Th2Cu (I4/mcm): calculated and measured properties

Band gap. In the lab it is 0 eV (a metal, no gap). Calculations give 0.00 eV with r2SCAN+rVV10, 0.00 eV with BLYP, 0.00 eV with DFT-PBE, 0.00 eV with r2SCAN+SOC, 0.00 eV with DFT (LDA), 0.00 eV with DFT (r2SCAN), 0.00 eV with r2SCAN+D3(BJ), 0.00 eV with DFT-PBEsol and 0.00 eV with rev-vdW-DF2.

Lattice constant c. In the lab it is 5.75 Å (C16) and 5.74 Å. Calculations give 5.71 Å with DFT (r2SCAN).